When ordered Hf0.25Zr0.5Ti0.25O2 [C222, No. 21] (under biaxial strain of -1.5% in the (010) plane) is calculated with GW (G0W0@r2SCAN), the calculated bandgap energy is 5.18 eV.
We ran PBEsol+D3(BJ) on SnH3Br [Cmc21] (remark: without LO-TO splitting) and found that its highest optical phonon frequency at Γ is 1906 cm⁻¹.
We ran r2SCAN meta-GGA on BaYAgSe3 [Cmcm] (+1% biaxial strain in the (001) plane) and found that its volume is 27.6 Å³/atom. Experimentally, unstrained BaYAgSe3 (Cmcm) has a volume of 26.36 Å³/atom (diffraction).
We ran DFT (PBEsol) on Fe3Ni [Cmmm, No. 65] (remark: doubtful: two programs disagree under PBEsol) and found that its average DOS within approximately ±0.2 eV of the Fermi level is 1.109 states/eV per atom.
When ordered ZnTe0.25S0.25Se0.5 [Cm, No. 8] (uniaxially strained by +2.4% along [010]) is calculated with PET-OMat-S (machine-learned potential), the E(ε) − E(0) is 2.931 meV per atom and the applied uniaxial stress (σ > 0 for tension) is 1.620 GPa.
When Ru2RhAl3 [P4/mmm, No. 123] is calculated with DFT (PBEsol), the average DOS within approximately ±0.2 eV of the Fermi level is 0.609 states/eV per atom.
When Ca2PdCuP2 [P-6m2] is calculated with r2SCAN meta-GGA, the average DOS within approximately ±0.2 eV of the Fermi level is 0.210 states/eV per atom.
When CuAsN2 [C2, No. 5] is calculated with DFT (PBEsol), the average DOS within approximately ±0.4 eV of the Fermi level is 0.422 states/eV per atom and the energy per atom referenced to the I-42d atomic arrangement is 123.4 meV per atom.
We ran r2SCAN meta-GGA on InCrO2 [C2/m, No. 12] (under biaxial strain of +0.75% in the (010) plane) and found that its magnetic moment is 0.00 μB/atom.
We ran r2SCAN meta-GGA on KRhF6 [R-3, No. 148] (under biaxial strain of +1% in the (10-10) plane) and found that its magnetic moment is 0.25 μB/atom.
When Sc2NO [R-3m, No. 166] is calculated with r2SCAN meta-GGA, the E_form is -2.80 eV per atom.
We ran PBEsol+D3(BJ) on CsKTeF6 [P312, No. 149] and found that its E_form is -2.51 eV per atom.
We ran HSE03 on ordered InP0.2As0.8 [Imm2, No. 44] and found that its calculated smallest direct gap is 0.410 eV.
When In7PBi4Sb2 [R3m] is calculated with HSE06 hybrid DFT, the volume is 35.5 Å³/atom.
We ran HSE06+D3 on C10H8ClNO2S [P-1] and found that its calculated smallest direct gap is 5.065 eV.
We ran r2SCAN+D3(BJ) on Hf3SSeTe4 [P3m1] and found that its E_form is -1.22 eV per atom.